First-principles data

| formula | space group | system | method | remark | result | expt. |
|---|---|---|---|---|---|---|
| Ti6Si2C | P-62m | - | DFT (PBEsol) | - | density of states within about 0.4 eV of the Fermi level 0.545 states/eV per atom; energy of mixing from Ti2Si and Ti2C in the P-62m structure -75.08 meV/atom | - |
| hcp Sn | No. 194 | (0001) face, 21.3 Å thick film | HSE12 | - | theoretical band gap 0.00 eV | bulk Sn (Fd-3m): band gap 0 eV (at an unstated temperature) |
| γ-AlTi | - | molybdenum substitutional on aluminum, 1-in-16 replacement | BEEF-vdW | - | density of states within about 0.4 eV of the Fermi level 0.884 states/eV per atom | - |
| Pt3Ru3MoTa | No. 187 | iron substitutional on ruthenium, 1-in-9 replacement | hybrid DFT (HSE06) | doubtful: it includes the strain energy of another functional's geometry | substitution energy 0.34 eV | - |
| ZnMg2O3 | No. 65 | (010) face, 12.7 Å thick film | rigid-ion Morse (force field) | - | surface energy 1.07 J/m² | - |
| SnFe5 | No. 164 | - | DFT (PBEsol) | - | net magnetic moment 1.86 μB per atom | - |
| Ag2SeO4 | No. 70 | (001) face, 6.3 Å thick film | MACE-MPA-0 (machine-learned potential) | - | surface energy 0.29 J/m² | - |
| Zr5Ru6Al | Immm | neutral Zr vacancy (site 3 of 3), 24-atom cell | DFT-LDA | - | density of states within about 0.4 eV of the Fermi level 0.614 states/eV per atom | - |
| Al2Cu3Co2 | No. 160 | - | DFT (r2SCAN) | - | lattice constant a 2.619 Å; lattice constant c 43.20 Å; density 7.035 g/cm³; mean distance to the nearest neighbour 2.534 Å; shortest distance between two atoms 2.465 Å | - |
| alpha-ZnSO4 | - | arsenic substitutional on oxygen (site 2 of 3), As doping level: 6.25% | hybrid DFT (HSE06) | doubtful | theoretical widest gap near the Fermi level 2.140 eV | - |
| CuPdBa2P2 | No. 187 | (11-20) face, 8.3 Å thick film | DFT-LDA | - | work function 3.29 eV | - |
| Sn3Ge2Si | No. 119 | (100) face, H-terminated 8.6 Å slab | DFT (r2SCAN) | - | surface energy relative to the bulk and H2 molecules 0.392 J/m² | - |
| MoW2Nb | No. 216 | (110) face, 11.2 Å thick film | DFT (r2SCAN) | doubtful | density of states within about 0.2 eV of the Fermi level 0.626 states/eV per atom | - |
| TiWHf2O8 | No. 35 | - | DFT (r2SCAN) | doubtful | density of states within about 0.4 eV of the Fermi level 0.225 states/eV per atom; spin polarisation near the Fermi level 93.43 % | - |
| WNaCs2F6 | No. 225 | neutral cesium vacancy, 30-atom host supercell, chemical potentials taken from the elemental phases | DFT (PBEsol) | - | formation energy 0.88 eV | - |
| Sc2Te | C2/m | (100) surface, 22.5 Å film | DFT (r2SCAN) | - | work function 3.64 eV | - |
| HfZnN2 | No. 122 | (110) face, 9.9 Å thick film | DFT (r2SCAN) | - | ionization potential 4.03 eV | - |
| AlHf6As2 | No. 189 | (10-10) face, 6.3 Å thick film | DFT (r2SCAN) | - | surface energy 1.80 J/m² | - |
| In2Zr4N | No. 141 | - | hybrid DFT (HSE06) | - | density of states within about 0.4 eV of the Fermi level 0.449 states/eV per atom | - |
| Fe4LaSr3O12 | No. 229 | - | hybrid DFT (HSE06) | - | density of states within about 0.4 eV of the Fermi level 0.094 states/eV per atom; largest spin moment on one atom 3.763 μB | - |
| Ag2CdGeSe3Te | Cm | - | hybrid DFT (HSE06) | - | shortest distance between two atoms 2.379 Å | - |
| MnAgBr3 | No. 12 | (110) face, 11.5 Å thick film | hybrid DFT (HSE06) | - | ionization potential 7.49 eV | - |
| CsKCdPb | Ama2 | As substituting for Pb, 1 in 8 | DFT-LDA | - | theoretical gap between filled and empty levels 0.000 eV | - |
| Ca6As3O2 | No. 69 | phosphorus substitutional on arsenic (8-fold site), 1-in-9 replacement | DFT (PBEsol) | - | substitution energy -0.02 eV | - |